Calculated properties

Q: What does DFT-LDA give for Al3AsPSb [P3m1]?
A: The directionally averaged hole effective mass (harmonic mean) is 0.247 m_0.

Task: estimate the DFT (PBEsol) result for RuW3 [P2/m] (+2.4% shear strain between [010] and [100]).
Answer: density of electronic states g(E) within roughly 0.2 eV on either side of the Fermi level 0.867 states/eV per atom, average Fermi velocity 4.441 10⁵ m/s, E_strain 3.292 meV atom⁻¹ and σ_shear 2.967 GPa

Task: estimate the PET-OMAD-S (machine-learned potential) result for CaISbSr [Pmmm].
Answer: Hill shear modulus 18.43 GPa, E_Hill 46.46 GPa, ν_H 0.261, polycrystalline longitudinal sound velocity 3.546 km/s, polycrystalline shear wave velocity 2.018 km/s and θ_D from elastic constants 205.1 K

Q: What does PET-OMat-S (machine-learned potential) give for PbGeSb2TeSe4 [Cm]?
A: The lowest optical-branch frequency at the BZ center (negative for an imaginary mode) is -83.86 cm^-1.

Task: estimate the HSE06@PBE result for a 2D sheet of SSn.
Answer: computed bandgap energy 2.24 eV

Q: What does r2SCAN meta-GGA give for Ba2O6PbTi [P4/mmm]?
A: The volume per atom is 14.3 Å^3/atom.

Q: What does AM05 give for FeMn5Sn2 [Amm2] (at 15 GPa)?
A: The net magnetic moment μ is 1.15 μB per atom.

Task: estimate the vdW-DF-cx result for Ga3Ir2La2Sb3 [Cm].
Answer: density of electronic states g(E) within roughly 0.2 eV on either side of the Fermi level 0.358 states/eV per atom

Q: What does SevenNet-0 (machine-learned potential) give for In2HfNbSi2 [P-3m1]?
A: The volume per atom is 19.0 Å^3/atom.

Task: estimate the PET-OMat-S (machine-learned potential) result for Al2In3NSb4 [R3m].
Answer: elastic stiffness constant C44 18.77 GPa

Q: What does MACE-MPA-0 (machine-learned potential) give for In2N5Sc3 [I4/mmm] (+0.75% biaxial strain in the (110) plane)?
A: The volume per atom is 12.2 Å^3/atom.

Q: What does r2SCAN meta-GGA give for N6Sc5V [P-3m1] (remark: doubtful: it includes the strain energy of another functional's geometry)?
A: The E_f is -2.02 eV atom⁻¹.

Task: estimate the MACE-MPA-0 (machine-learned potential) result for FeAg [R-3m] (+1.6% biaxial strain in the (10-10) plane).
Answer: volume per atom 15.4 Å^3/atom

Task: estimate the PBE+D3(BJ) result for CuF2H2Lu [R3m].
Answer: density 5.913 g/cm^3, mean nearest-neighbour (NN) spacing 2.033 Å, cell parameter a 3.486 Å, cell length c 22.30 Å and ⟨d_NN⟩ (Cu site, 3-fold coordination) 2.028 Å

Task: estimate the DFT (PBE) result for γ-In2Se3 [P61] (remark: doubtful: it includes the strain energy of another functional's geometry).
Answer: E_f -0.52 eV atom⁻¹
Experimentally, In2Se3 (hexagonal) has a formation enthalpy of -326.4 kJ/mol (298 K).

Q: What does DFT-LDA give for Mg3Al2N4 [C2/c] (-1.2% uniaxial strain along [100])?
A: The electron band mass is 0.28 m_0.

Task: estimate the PBE+U result for Eu5Ir3Pb2 [I213].
Answer: volume per atom 28.2 Å^3/atom

Q: What does GW (G0W0@PBE) give for hexagonal perovskite Cl3CsMg (-3.6% biaxial strain in the (0001) plane)?
A: The computed direct gap E_g,dir is 7.872 eV.
When unstrained Cl3CsMg (P63/mmc) is measured, the band gap is 8.5 eV.

Task: estimate the DFT (PBEsol) result for BaCrSb2 [I4/mmm].
Answer: density of electronic states g(E) within roughly 0.2 eV on either side of the Fermi level 0.730 states/eV per atom and largest atomic spin magnetic moment 3.004 μB

Q: What does DFT (PBEsol) give for MgO2Zn [I41/amd] (+1% uniaxial strain along [100], other dimensions held) (remark: without LO-TO splitting)?
A: The highest Γ-point phonon frequency is 490 cm^-1.

Q: What does vdW-DF-C09 give for PdSe2 [P63/mmc]?
A: The computed bandgap energy is 0.00 eV.
In experiments on PdSe2 (orthorhombic, Pbca), the band gap is 0.4 eV (polycrystal, thermal gap, p-type).

Task: estimate the GW (G0W0@PBE) result for AsF6Rb [R-3] (-2.4% uniaxial strain along [0001]).
Answer: computed direct gap E_g,dir 10.26 eV

Q: What does MEAM (force field) give for B2 AlCo [Pm-3m] (at 3 GPa)?
A: The volume per atom is 11.5 Å^3/atom.

Task: estimate the DFT (PBEsol) result for RuSe2 [Pa-3].
Answer: cell parameter a 5.914 Å, density 8.317 g/cm^3 and mean nearest-neighbour (NN) spacing 2.459 Å
In experiments on it, a = 5.933 Å (pyrite) and the density is 8.25 g/cm³ (pyrite).

Q: What does DFT (PBE) give for AsCrP4 [Pna21]?
A: The largest atomic spin magnetic moment is 0.700 μB.

Task: estimate the vdW-DF-cx result for ZrS2 [P-3m1].
Answer: volume per atom 21.8 Å^3/atom

Q: What does MACE-MPA-0 (machine-learned potential) give for Co9IrRh2 [P-62m] (+0.75% biaxial strain in the (0001) plane)?
A: The volume per atom is 12.2 Å^3/atom.

Task: estimate the DFT (PBE) result for HfO2 [C2/m] (on the lattice of TiO2).
Answer: mean nearest-neighbour (NN) spacing 1.912 Å and mean radius of the first coordination shell around the hafnium site 1.985 Å

Task: estimate the PET-OMat-S (machine-learned potential) result for C2NbSi [P-4m2].
Answer: lowest optical-branch frequency at the BZ center (negative for an imaginary mode) 201.6 cm^-1

Task: estimate the GFN1-xTB (tight binding) result for MoNbS4 [P-6m2] (+1.5% uniaxial strain along [11-20]).
Answer: density of electronic states g(E) within roughly 0.2 eV on either side of the Fermi level 0.751 states/eV per atom, E_strain 1.437 meV atom⁻¹ and uniaxial normal stress (compression negative) 1.669 GPa

Q: What does DFT (PBE) give for Al2NiRu [P21]?
A: The density is 6.628 g/cm^3, the mean nearest-neighbour (NN) spacing is 2.464 Å, the cell parameter a is 4.745 Å, the lattice parameter b is 4.739 Å, the cell length c is 4.763 Å and the lattice parameter β (conventional cell) is 90.03 °.

Task: estimate the DFT-LDA result for AgAl3 [P4/mmm].
Answer: density of electronic states g(E) within roughly 0.2 eV on either side of the Fermi level 0.366 states/eV per atom